Hf3PbO8 (space group Immm, no. 71), biaxial ε∥ = -3%, (001) plane by rev-vdW-DF2 => mean atomic volume 12.2 A^3/atom
omega-phase Zr by DFT-r2SCAN => mean atomic volume 23.1 A^3/atom [observed: Zr (Im-3m): volume 23.72 Å³/atom (diffraction)]